Computed values

## iron gallium carbide (Fe₃GaC) (Pm-3m), spin-unpolarized
DFT (PBE) results
remark: doubtful
density of states within about 0.4 eV of the Fermi level: 1.275 states/eV per atom
energy relative to the ferromagnetic start: 99.48 meV per Fe atom

## Al3B3N4As2 (P3m1)
PBE+D3(BJ) results
remark: doubtful
formation energy: -0.1 eV/atom

## BaIO₂Sc (Cmcm)
DFT (PBEsol) results
lowest optical phonon at the zone centre (negative if imaginary): 36.31 cm⁻¹

## gallium phosphide (GaP) (R-3m), (11-20) biaxial strain, ε = -0.5%
DFT (PBEsol) results
hole mass (harmonic mean over directions): 0.221 m_e
energy relative to the unstrained cell: 0.579 meV/atom
mean in-plane stress, positive in tension: -0.923 GPa
observed: unstrained GaP (F-43m): hole mass 0.6 m_e (weighted average)

## Cd2SSe (R3m)
revPBE results
calculated band gap: 0.7 eV

## TiW (Cmmm)
DFT (PBEsol) results
remark: without LO-TO splitting
highest zone-center phonon: 239 cm-1

## CNTaV (P-6)
r2SCAN meta-GGA results
formation energy: -0.7 eV/atom

## Ge2ZrSnO6 (R3m), at 6 GPa
DFT (PBEsol) results
volume: 13 Å³/atom

## WMoSi4 (P2), -1.6% biaxial strain in the (010) plane
MS2 results
calculated band gap: 0.0 eV

## SrCaRu2O6 (I-42m)
r2SCAN meta-GGA results
volume: 12 Å³/atom

## Pb2Mg3As2O2 (I4/mmm)
MACE-MPA-0 (machine-learned potential) results
volume: 19 Å³/atom

## InAlSb2 (P3m1), -0.75% uniaxial strain along [11-20]
LDA (VWN) results
remark: doubtful: the gap is so narrow that the bands may be crossed or inverted
calculated smallest direct gap: 0.144 eV

## ZrCd₂ intermetallic (I4/mmm), (001) biaxial strain, ε = +3%
DFT (PBEsol) results
volume: 21 Å³/atom

## GeSn₃Te₄ (R3m), (10-10) biaxial strain, ε = -1.2%
GW (G0W0@PBE) results
remark: doubtful: the gap is so narrow that the bands may be crossed or inverted
calculated band gap: 0.0 eV

## TiMn₂ intermetallic (P6₃/mmc), +2.4% equibiaxial strain in (0001), other strain components zero
r2SCAN meta-GGA results
remark: doubtful: it relaxed to a cell whose proportions differ from the given one's by over 8%
density of states within about 0.4 eV of the Fermi level: 0.703 states/eV per atom
spin polarisation near the Fermi level: -29.90 %
largest spin moment on one atom: 3.408 μB
energy relative to the unstrained cell: 42.97 meV/atom
mean in-plane stress, positive in tension: 1.313 GPa

## barium silver selenide (BaAg₂Se₂) (I4/mmm), (001) biaxial strain, ε = +1%
HSE06@PBE results
calculated band gap: 1.2 eV

## 8H-CSi, (0001) biaxial strain, ε = -1.5%
Tersoff (force field) results
volume: 10 Å³/atom
observed: unstrained CSi (8-layer polytype, P63mc): volume 10.34 Å³/atom (diffraction)

## manganese aluminum vanadium oxide (Mn₃Al₂VO₈) (C2/m)
PBE+U results
magnetic moment: 0.3 μB/atom

## GeSi2N4 (Pm), +4.5% shear strain between [010] and [100]
MACE-MPA-0 (machine-learned potential) results
energy relative to the unstrained cell: 6.191 meV/atom
shear stress: 3.911 GPa

## ScTlMo2O8 (P-3m1), +1.2% uniaxial strain along [0001]
DFT-LDA results
remark: doubtful
hole mass (harmonic mean over directions): 1.671 m_e

## La2TiFeO6 (Fm-3m)
PET-OMat-S (machine-learned potential) results
bulk modulus: 152 GPa

## InPtZn intermetallic (Imma), ε_[001] = -2.4%, uniaxial
DFT (PBEsol) results
density of states within about 0.2 eV of the Fermi level: 0.329 states/eV per atom
energy relative to the unstrained cell: 2.468 meV/atom
uniaxial stress, positive in tension: -2.194 GPa

## tin titanium oxide (SnTiO₃) (Pm-3m), constrained to the SnZrO₃ lattice
PBE+U results
shear modulus (Hill average): 51.35 GPa
Young's modulus (Hill average): 127.3 GPa
elastic constant C11: 125.4 GPa
elastic constant C12: 59.69 GPa
elastic constant C44: 69.29 GPa

## HgCdSTe (P3m1)
DFT (PBEsol) results
volume: 30 Å³/atom

## GeS2 (P6222)
DFT (PBEsol) results
volume: 29 Å³/atom
observed: GeS2 (I-42d): volume 22.88 Å³/atom (diffraction)

## MoSe2, sheet, -1% biaxial strain in its plane
MACE-MPA-0+D3(BJ) (machine-learned potential) results
remark: without LO-TO splitting
highest zone-center phonon: 341 cm-1

## C₃Si (P-4m2)
DFT (PBEsol) results
elastic constant C33: 680.8 GPa
elastic constant C44: 308.8 GPa
Poisson's ratio (Hill average): 0.150
Vickers hardness (empirical estimate): 39.85 GPa
longitudinal speed of sound in a polycrystal: 13.83 km/s
transverse speed of sound in a polycrystal: 8.877 km/s

## nickel zinc silicide (Ni₁₀Zn₃Si₃) (Amm2)
DFT (PBE) results
density of states within about 0.4 eV of the Fermi level: 0.508 states/eV per atom

## Sb₂Se₂Te (R-3m)
PBE+D4 results
volume: 28 Å³/atom
observed: Sb2Se2Te (R3m): volume 28.79 Å³/atom (diffraction)

## KCu3MnS4 (P-43m), -0.75% biaxial strain in the (001) plane
DFT (PBEsol) results
volume: 20 Å³/atom

## GeHfIn₂O₇ (Cm)
DFT (PBE) results
remark: doubtful
hole mass (harmonic mean over directions): 2.147 m_e

## cobalt phosphide (CoP) (Fm-3m)
LAK results
density of states within about 0.2 eV of the Fermi level: 0.635 states/eV per atom
mean Fermi velocity: 5.507 10⁵ m/s